DFT results

Task: estimate the rev-vdW-DF2 result for orthorhombic Cu2SeBr2 (Pmmm) (P = 1 GPa).
Answer: average volume per atom 24.9 Å³/atom

Q: What does PBEsol give for tetragonal MnBaSb2 (I4/mmm) (+1.2% (100) biaxial strain)?
A: The average volume per atom is 29.2 Å³/atom.
In the lab, unstrained MnBaSb2 (I4/mmm) shows a volume of 31.22 Å³/atom (diffraction).

Q: What does GFN1-xTB (tight binding) give for Sn2Si5Ge7 (Imm2) (Imm2 order with 43% unlike pairs)?
A: The average volume per atom is 24.3 Å³/atom.

Q: What does MACE-MPA-0 (machine-learned potential) give for tetragonal MgAs2O6 (P42/mnm)?
A: The average volume per atom is 9.9 Å³/atom.